Calculated properties

| Formula | Space group | System | Method | Remark | Result | experimental value |
|---|---|---|---|---|---|---|
| trigonal ordered Sn0.75Si0.75Ge0.5C | P3m1 | uniaxially strained by -1.5% along [1-100] | rev-vdW-DF2 | - | near-Fermi-level density of states (DOS, window half-width ≈ 0.4 eV) 0.139 states/eV per atom; strain energy 2.261 meV/atom; uniaxial normal stress (compression negative) -2.587 GPa | - |
| vacancy-ordered double perovskite Rb2TeCl6 | Fm-3m | - | PBE | - | wavenumber of the lowest-lying optical phonon at the Brillouin zone centre (negative if imaginary) -27.63 1/cm; ε_∞ (isotropic average) 3.095; directionally averaged long-wavelength refractive index 1.759; birefringence n_∥ − n_⊥ relative to the optic axis 0.000 | refractive index = 1.867 (K2PtCl6 type, at 589 nm) |
| tetragonal YSi2NbO8 | I-4 | - | PBE0 | - | calculated energy band gap 4.99 eV | - |
| WGa2B2 | Imm2 | - | PET-OMat-S (machine-learned potential) | - | wavenumber of the lowest-lying optical phonon at the Brillouin zone centre (negative if imaginary) 111.6 1/cm | - |
| trigonal ordered Sn0.25Ge0.75 | P3m1 | uniaxially strained by -0.5% along [0001] | LDA | - | mean ε_trans 0.115 % | - |
| orthorhombic PbSi4CGe4 | Imm2 | (001)-plane biaxial strain: +3% | RPBE | - | calculated energy band gap 0.00 eV | - |
| CdNiCl4 | C2/m | -2.4% uniaxial strain along [010] | r2SCAN+rVV10 | - | magnetic moment 0.33 μ_B/atom | - |
| cubic Pb3SiGe4 | P-43m | - | PBE | without LO-TO splitting | highest-frequency Γ mode without LO–TO splitting 304 1/cm | - |
| tetragonal PbWSe4 | I4_1/a | - | PBEsol | - | ρ 7.018 g/cm3; mean nearest-neighbour (NN) spacing 2.443 Å; a 6.364 Å; unit-cell edge length c 16.52 Å; average distance from the Se site to its first coordination shell 2.324 Å | - |
| tetragonal Ba2ZrPbO6 | P4/mmm | - | SevenNet-0 (machine-learned potential) | - | G_H 71.62 GPa; isotropic Young's modulus in the Voigt–Reuss–Hill (VRH) scheme 179.1 GPa; elastic stiffness c11 232.9 GPa; elastic stiffness c12 61.93 GPa; elastic stiffness c13 63.73 GPa; elastic stiffness c33 233.1 GPa | - |
| hexagonal TaRuN2 | P-6m2 | - | PBE | - | heat of formation -0.26 eV atom⁻¹ | - |
| trigonal ordered HgSe0.5Te0.5 | P3m1 | 8 GPa | PBEsol | - | a 4.278 Å; unit-cell edge length c 7.067 Å; ρ 9.012 g/cm3; mean nearest-neighbour (NN) spacing 2.592 Å; average nearest-neighbor distance at the 4-coordinate Hg site 2.633 Å | - |
| orthorhombic Fe3Co2Pd | Cmmm | - | PBEsol | - | near-Fermi-level density of states (DOS, window half-width ≈ 0.2 eV) 1.018 states/eV per atom; spin polarisation near the Fermi level -73.51 %; maximum local spin moment 2.897 Bohr magnetons | - |
| monoclinic ZrSi7C8 | Pm | - | PBE | - | calculated minimum direct energy gap 1.661 eV | - |
| 2H-WSe2 | - | (0001)-plane biaxial strain: +1.5% | PBE0 | - | calculated energy band gap 2.13 eV | unstrained WSe2 (2H, P63/mmc): band gap = 1.3 eV (time-resolved ARPES) |
| rhombohedral ordered GaP0.2As0.8 | R3m | (0001)-plane biaxial strain: +0.5% | r2SCAN | - | calculated energy band gap 1.08 eV | unstrained GaP0.2As0.8 (alloy, F-43m): band gap = 1.65 eV (300 K, direct, electroreflectance) |